DFT results

In the lab, PtSb (P63/mmc) shows a volume of 20.10 Å³/atom (diffraction). NiAs-type PtSb in P63/mmc (started as P63/mmc) was studied in LAK, where its cell volume per atom equals 21.9 Å3/atom.
WMoSe4 in P-6m2 was studied in rev-vdW-DF2, where its cell volume per atom equals 20.6 Å3/atom.
As measured, Pd (Fm-3m) has a volume of 14.71 Å³/atom (diffraction). Pd (palladium) was studied in MACE-MPA-0 (machine-learned potential), where its cell volume per atom equals 15.5 Å3/atom.
Within r²SCAN, ordered Sc0.5Al0.5N in #166 (under uniaxial strain of +2% in the [11-20] direction) is found to have a cell volume per atom of 9.9 Å3/atom.